First-principles data

compound & theory & volume per atom [Å^3/atom] & measured \\
\hline
Ni2In-type BaF$_{2}$ & HSE06 & 17.2 & BaF2 (Fm-3m): volume = 19.86 Å³/atom (diffraction) \\